First-principles data

rSCAN run on LaPt2Al (R-3m) finished: D(E) averaged from about 0.2 eV below to about 0.2 eV above EF = 0.539 states/eV per atom, average electron speed at the Fermi level = 5.440 10⁵ m/s
PBEsol+D3(BJ) run on KGeSb (R3m) (remark: doubtful: it includes the strain energy of another functional's geometry) finished: enthalpy of formation = -0.3 eV per atom
PBEsol run on Ca3CdO4 (Pmmm), (001) in-plane biaxial strain of -1.5%, no out-of-plane cell relaxation finished: low-frequency dielectric constant = 15
AM05+U run on Zn6S3Se2Te (P31m) finished: orientationally averaged effective hole mass (harmonic average) = 0.339 mₑ
r2SCAN run on Mn2FeCoAl8 (I4/mmm) (remark: doubtful) finished: mixing enthalpy with respect to P4/mmm MnFeAl4 and P4/mmm MnCoAl4 = -2.558 meV per atom
PET-OMat-S (machine-learned potential) run on CaCrMnP2 (I-4m2) finished: B0 = 55 GPa
PBEsol+SOC run on EuScZn4 (Pmmm) finished: net magnetic moment μ = 1.2 μ_B/atom
PBEsol run on VTaNb (I4mm) finished: enthalpy of formation = 0.0 eV per atom
PET-OMat-S (machine-learned potential) run on Li2HgSnSeTe3 (Cm), +1.6% uniaxial strain parallel to [010] finished: lowest q = 0 optical phonon frequency ν_opt (minus sign if imaginary) = 32.66 cm⁻¹
BEEF-vdW run on Pd2AuIn3 (P-3m1) finished: lowest q = 0 optical phonon frequency ν_opt (minus sign if imaginary) = 48.00 cm⁻¹
RS-DDH run on BaSrAl4O8 (P-31m) finished: calculated lowest direct band-gap energy E_dir = 7.742 eV
r2SCAN run on VCr (Pm-3m), in the unit cell of VMo finished: nearest-neighbor distance averaged over all atoms = 2.650 Å, mean Cr-site bond distance (CN = 8) = 2.650 Å
PBEsol run on Al3AsSb2 (P-4m2) finished: average volume per atom = 27 A^3/atom
PBEsol run on PtCd (P4/nmm) finished: average volume per atom = 17 A^3/atom
CHGNet 0.3.0 (machine-learned potential) run on BaCu3O4 (Cmmm), +3% uniaxial strain along [001] (remark: without LO-TO splitting) finished: highest Γ-point phonon frequency = 505 cm⁻¹
PBEsol run on NbWSiP (Imm2) (remark: without LO-TO splitting) finished: highest Γ-point phonon frequency = 426 cm⁻¹
r2SCAN+rVV10 run on tetradymite-type Sb2SeTe2 (R-3m), +2.25% [1-100]/[0001] shear strain finished: total energy per atom referenced to zero strain = 0.765 meV per atom, shearing stress (τ) = 0.332 GPa
PET-OMat-S (machine-learned potential) run on LaCu3Al2 (P6/mmm) finished: B0 = 88 GPa
PET-OMat-S (machine-learned potential) run on Na2GeBrCl3 (Amm2) finished: average volume per atom = 27 A^3/atom
r2SCAN run on Ba3Zr2PbO9 (P-3m1), (0001) biaxial strain, ε = -0.75% finished: total energy per atom referenced to zero strain = 1.526 meV per atom, average of the two in-plane principal stresses (tension taken as positive) = -2.175 GPa
RS-DDH run on HgGaBr4 (P-1) finished: calculated lowest direct band-gap energy E_dir = 4.194 eV
r2SCAN run on MgCd3Se2Te2 (Amm2) finished: enthalpy of formation = -0.8 eV per atom
PBEsol+SOC run on CsNdS2 (P6_3/mmc), pressure: 3 GPa finished: calculated E_gap = 0.0 eV
PBEsol run on Ag2AlF5 (Immm) finished: low-frequency dielectric constant = 8
SCAN run on Sn2HfSiO6 (R3), (0001) biaxial strain, ε = -2% finished: calculated E_gap = 2.2 eV
rigid-ion Morse (force field) run on MgSiO3 (C2/m), (001) biaxial strain, ε = +0.8% finished: average volume per atom = 10 A^3/atom [expt.: unstrained MgSiO3 (Pbca): volume = 10.41 Å³/atom (diffraction)]
r2SCAN run on K2AlGaS4 (C2) finished: average volume per atom = 27 A^3/atom
r2SCAN run on chalcopyrite-type ZnSiP2, (100) in-plane biaxial strain of +2%, no out-of-plane cell relaxation finished: total energy per atom referenced to zero strain = 9.486 meV per atom, average of the two in-plane principal stresses (tension taken as positive) = 4.006 GPa
PET-OMAD-S (machine-learned potential) run on C2SiGe3 (Cm) finished: lowest q = 0 optical phonon frequency ν_opt (minus sign if imaginary) = 115.8 cm⁻¹
HSE06 run on CsCl-type TiCu, in the unit cell of TiRu (remark: without LO-TO splitting) finished: highest Γ-point phonon frequency = 228 cm⁻¹
HSE06+D3(BJ) run on SeOF2 (Pca2_1) finished: calculated E_gap = 5.7 eV
r2SCAN+D4 run on Al5P4Sb (Imm2) finished: enthalpy of formation = -0.6 eV per atom